First-principles data

formula & space group & experiment & functional & V/N [Å³ per atom] \\
\hline
VMoSe$_4$ & Pm & - & rev-vdW-DF2 & 19.9 \\
AlNiCo$_2$ & I-4m2 & - & DFT (LDA) & 10.6 \\
HgCaAs & C2/m & - & MACE-MPA-0 (machine-learned potential) & 26.5 \\
Fe13Ga3 & Amm2 & - & DFT (r2SCAN) & 12.1 \\
GaCoY & P-62m & - & DFT (PBEsol) & 16.9 \\
Li$_3$NaK$_8$P$_4$ & Imm2 & - & DFT (r2SCAN) & 28.1 \\
GaCu$_4$Pt & P-3m1 & - & DFT (PBEsol) & 12.5 \\
HgAgRbSe$_2$ & I-4m2 & - & DFT (PBEsol) & 26.5 \\
Ag3Al5 & Cm & - & EAM (force field) & 16.7 \\
lithium peroxide (LiO) & C2/m & LiO (P63/mmc): volume 8.37 Å³/atom (diffraction) & PBEsol+D3 & 8.9 \\
RuNiSi & Pnma & - & MACE-MPA-0 (machine-learned potential) & 11.9 \\
Al$_2$In$_3$P$_5$ & Cm & - & SOGGA & 23.1 \\
Fe$_2$Sr$_2$BaSi$_4$O$_{14}$ & C2 & - & MACE-MPA-0 (machine-learned potential) & 13.2 \\
W$_3$BaSe$_3$ & P6$_3$/m & - & PET-MAD-S 1.6 (machine-learned potential) & 22.8 \\
VRuRh4 & P2/m & - & hybrid DFT (HSE06) & 13.3 \\
Cu$_2$PbSr$_3$O$_4$F$_4$ & Amm2 & - & SevenNet-l3i5 (machine-learned potential) & 15.0 \\
NbYN$_2$O & Pmc2$_1$ & - & hybrid DFT (HSE06) & 12.9 \\
LaBi3 & I4/mmm & - & DFT (r2SCAN) & 31.8 \\
PtSn$_2$S$_6$ & C2/m & - & HSE06+D3 & 22.0 \\
Mo$_2$TiZrC$_4$ & C2/m & - & SevenNet-l3i5 (machine-learned potential) & 11.0 \\
Al$_5$InN$_5$As & Cm & - & DFT (PBEsol) & 12.8 \\
rock-salt TaC & Fm-3m & volume 11.04 Å³/atom (diffraction) & LAK & 11.3 \\
CdBeSe$_2$ & Pmc2$_1$ & - & hybrid DFT (HSE06) & 22.3 \\
TaWS3Se & Pm & - & rVV10 & 19.9 \\